| Compound | Space group | experiment | Functional | Remark | Volume [Å³ per atom] |
|---|---|---|---|---|---|
| RuCo2IrSi8 | Cmmm, #65 | - | DFT (PBEsol) | - | 13.7 |
| HfZr4N5 | Immm, #71 | - | PET-OMAD-S (machine-learned potential) | - | 11.7 |
| wurtzite gallium(III) arsenide | P6_3mc, #186 | GaAs (F-43m): volume = 22.59 Å³/atom (diffraction) | PET-OMAD-S+D3(BJ) (machine-learned potential) | - | 22.0 |
| Ruddlesden–Popper LiLaTiO4 | - | volume = 12.28 Å³/atom (diffraction) | r2SCAN meta-GGA | - | 12.3 |
| chalcopyrite magnesium silicon nitride | - | - | MACE-MPA-0 (machine-learned potential) | - | 10.8 |
| BaPbTi2O6 | I4mm | - | MACE-MPA-0 (machine-learned potential) | doubtful: it relaxed to a cell whose proportions differ from the given one's by over 8% | 13.9 |
| Y2CoAgBi2 | R3m, #160 | - | PET-OMat-S (machine-learned potential) | - | 24.8 |
| FeSi-type cobalt monosilicide | - | - | PET-MAD-S 1.6 (machine-learned potential) | - | 10.5 |
| CuNi | P4/mmm, #123 | - | DFT (PBEsol) | - | 10.8 |
| Mg3Cu5 | C222 | - | EAM (force field) | - | 16.0 |
| In4NPAs2 | P1 | - | DFT (PBEsol) | - | 23.8 |
| W3NbC3 | Cm | - | PET-OMat-S (machine-learned potential) | - | 11.7 |